First-principles data

Compound	Space group	Method	Volume [A^3/atom]	experiment
rock-salt LaS	Fm-3m	GGA-PBE	25.4	volume 24.24 Å³/atom (diffraction)